Simulation summary

trigonal Sn2CoTa6 in P31m, neutral interstitial H atom (H_i), 27-atom supercell / r2SCAN+SOC / DOS near EF (about ±0.4 eV) 0.554 states/eV per atom
monoclinic Cd3O2Cl2(010) in P2_1/c, 10.1 Å thick film / DFT-LDA (remark: doubtful: it includes the strain energy of another functional's geometry) / surface energy per unit area 0.7 J/m²
monoclinic La4Mg3 in P2/m / DFT (PBEsol) / DOS near EF (about ±0.4 eV) 1.385 states/eV per atom
cubic Ti4HF7 in P-43m / SevenNet-0 (machine-learned potential) / Γ-point frequency of the computational cell's topmost phonon branch 964.4 1/cm / energy relative to the composition-weighted average of TiH2 and TiF2 in their Fm-3m forms 80.60 meV per atom
trigonal ordered AlP0.25As0.75(11-20) in P3m1, 4.0 Å thick film / SCAN+rVV10 / VBM depth below vacuum 6.0 eV
tetragonal Sn2IrRhBa in I-4m2 / OFR2 / DOS near EF (about ±0.2 eV) 0.408 states/eV per atom
trigonal InPdHf in P31m, Pb on the In site (Pb_In), 1/9 substitution / r2SCAN meta-GGA / substitutional energy 0.8 eV
orthorhombic AgAsS in Pnma, neutral vacancy on the S sublattice (V_S), vs. pure elements, 48 atoms/cell / PET-MAD-S 1.6 (machine-learned potential) / E_form 1.1 eV
cubic SnAlV6 in Pm-3 / HSE06 hybrid DFT / DOS near EF (about ±0.4 eV) 0.575 states/eV per atom / near-EF spin polarization -29.12 % / maximum local spin moment 0.355 μB / energy relative to the composition-weighted average of V3Sn and V3Al in their Pm-3n forms 1.047 meV per atom
tetragonal Al2GeS(110) in I-42d, 7.9 Å thick film / DFT-LDA / electron affinity 4.3 eV
monoclinic GaAu2Te3(010) in Cc, 6.6 Å thick film / WC / electron work function 5.1 eV
monoclinic In2F3(010) in C2/m, 8.6 Å thick film / HSE06 hybrid DFT / theoretical minimum direct energy gap 2.754 eV
tetragonal Ga2MnS4 in I-4, Pb on the Ga site (Pb_Ga) (site 1 of 2), 1/10 substitution / r2SCAN meta-GGA / cell length a 5.523 Å / c-axis lattice parameter 10.34 Å / average nearest-neighbor distance at the 4-coordinate dopant site 2.668 Å / change in cell volume per atom 3.103 %
tetragonal SnAg2Au in I-4m2, Cu on the Au site (Cu_Au), 1/8 substitution / DFT (PBEsol) / DOS near EF (about ±0.4 eV) 0.261 states/eV per atom
monoclinic TaTbO4 in C2/c / HSE12 / maximum local spin moment 5.925 μB [expt.: ordered moment 7.5 μB (monoclinic fergusonite (M), for Tb, 1.5 K, powder neutron diffraction)]
monoclinic Ag2SbF8(100) in C2/m, 10.0 Å thick film / DFT (PBEsol) / electron work function 7.0 eV
orthorhombic ordered SrBa1.5Ca0.5NSb in Fmmm / r2SCAN meta-GGA / θD from elastic constants 280.6 K
orthorhombic Ge3Si2C3 in Fmm2, neutral C-on-Ge antisite defect (C_Ge) (next to 2 Ge and 2 Si), vs. pure elements, 40 atoms/cell / DFT-LDA (remark: doubtful: it includes the strain energy of another functional's geometry) / E_form -0.4 eV
orthorhombic BiAg2SbSe4 in Imma, As on the Se site (As_Se) (next to 3 Ag, 1 Bi and 2 Sb), 1/16 substitution / HSE06 hybrid DFT / theoretical largest spacing between adjacent energy levels near the Fermi level 0.421 eV / theoretical ε(lowest unoccupied) − ε(highest occupied) 0.000 eV
M'-type TaGdO4, C on the O site (C_O) (3-fold site), dopant: C, 6.25% / HSE06 hybrid DFT (remark: doubtful) / theoretical largest spacing between adjacent energy levels near the Fermi level 2.487 eV
tetragonal VTiS4 in I4_1md / DFT (PBEsol) / DOS near EF (about ±0.4 eV) 0.569 states/eV per atom / Γ-point frequency of the computational cell's topmost phonon branch 416.2 1/cm
rhombohedral BiScMg2O6 in R3, Y on the Sc site (Y_Sc), 1/7 substitution / r2SCAN meta-GGA / theoretical largest spacing between adjacent energy levels near the Fermi level 2.539 eV / theoretical ε(lowest unoccupied) − ε(highest occupied) 2.539 eV
monoclinic Ga2NiBa in P2_1/m / PBEsol+DMFT / largest persistent d-electron local moment in the paramagnet 0.054 μB / maximum short-time (τ = 0) d-shell moment 0.965 μB / quasi-particle mass in units of the bare band mass 1.105
monoclinic AuK5Cl4 in C2/m, Sr on the K site (Sr_K) (next to 6 Cl), 1/25 substitution / DFT (PBEsol) (remark: doubtful) / M_tot per cell 0.500 μB / maximum local spin moment 0.016 μB